DFT results

| Compound | Symmetry | Case | Method | Atomic volume [Å³/atom] | observed |
|---|---|---|---|---|---|
| double perovskite Ba2CoWO6 | - | - | GGA-PBEsol | 13.0 | volume 13.33 Å³/atom (diffraction) |
| ordered Sc0.5In0.5N | Cm | uniaxial strain ε = -1.2% along [100] | PET-OMAD-S (machine-learned potential) | 11.8 | - |
| TiTaSi4 | P2_1/m | (001) in-plane biaxial strain of -0.5% | DFT-LDA | 14.0 | - |
| Ag | - | - | DFT-LDA | 16.0 | volume 17.06 Å³/atom (diffraction) |
| Ga2AlAs2Sb | Imm2 | -2.25% uniaxial strain along [100] | GGA-PBEsol | 24.4 | - |
| purple gold (AuAl2) | - | - | LAK | 18.3 | volume 18.00 Å³/atom (diffraction) |
| Ag2Ni3P | R-3m | - | PET-OMat-S (machine-learned potential) | 13.1 | - |
| GaAl5P6 | Pmm2 | - | GFN1-xTB (tight binding) | 21.6 | - |
| TaWCo6 | P-6m2 | - | DFT-LDA | 11.1 | - |
| ω-Ta | P6/mmm | - | EAM (force field) | 17.4 | Ta (P-421m): volume 18.34 Å³/atom (diffraction) |
| ordered W0.5Mo0.5N | P-3m1 | - | rev-vdW-DF2 | 10.1 | - |
| Ga3PAs2 | P3m1 | - | PET-OMAD-S (machine-learned potential) | 21.8 | - |
| Fe3PdN | Pm-3m | - | GGA-PBE | 11.5 | - |
| trigonal Se | P3_221 | (10-10) in-plane biaxial strain of -3.6% | PBE+D3 | 25.2 | unstrained Se (P3221): volume 27.10 Å³/atom (diffraction) |
| CrN | P-6m2 | - | PET-OMat-S (machine-learned potential) | 8.1 | CrN (Fm-3m): volume 8.92 Å³/atom (diffraction) |
| Ga2TeS | Ima2 | - | PET-OMat-S (machine-learned potential) | 26.8 | - |
| Ti5MoIr6 | Pm | -1.5% biaxial strain in the (010) plane | PET-OMAD-S (machine-learned potential) | 14.4 | - |
| CaCu5-type LaCu5 | - | - | GGA-PBE | 16.2 | - |
| ordered Ge0.9Si0.1 | R3m | (0001) in-plane biaxial strain of -2.4% | DFT-LDA | 20.7 | - |
| SnGe2O6 | C222 | - | DFT-LDA | 17.9 | - |
| RbNaLi2O2 | Pmn21 | +2.4% uniaxial strain along [001] | PET-MAD-S 1.6 (machine-learned potential) | 15.9 | - |
| TiWO5 | Pmn2_1 | - | GGA-PBE | 13.4 | - |
| In4BAsSb4 | R3m | - | PET-OMAD-S (machine-learned potential) | 29.8 | - |
| WSiC2 | P3m1 | -1.2% biaxial strain in the (0001) plane | SevenNet-l3i5 (machine-learned potential) | 11.3 | - |
| cubic CsPbI3 | - | - | SevenNet-l3i5 (machine-learned potential) | 52.0 | CsPbI3 (Pnma): volume 44.39 Å³/atom (293 K, diffraction) |
| Te5Se7 | P1 | (001) in-plane biaxial strain of +1% | r2SCAN+D3(BJ) | 30.2 | - |
| Si | - | - | GFN1-xTB (tight binding) | 22.0 | volume 20.02 Å³/atom (298 K, diffraction) |
| ordered Ge0.75Sn0.25 | P-3m1 | - | GFN1-xTB (tight binding) | 26.3 | - |
| Na2Cu2TeO6 | C2/m | - | GGA-PBEsol | 12.4 | volume 12.23 Å³/atom (200 K, diffraction) |
| Y2Bi2Se3Te3 | Cm | (100) in-plane biaxial strain of -1.5% | PBE+D3(BJ) | 29.8 | - |
| YAs3O8 | Cm | - | MACE-MPA-0 (machine-learned potential) | 11.5 | - |
| vacancy-ordered double perovskite Cs2TiCl6 | - | - | DFT-LDA | 26.4 | volume 29.64 Å³/atom (diffraction) |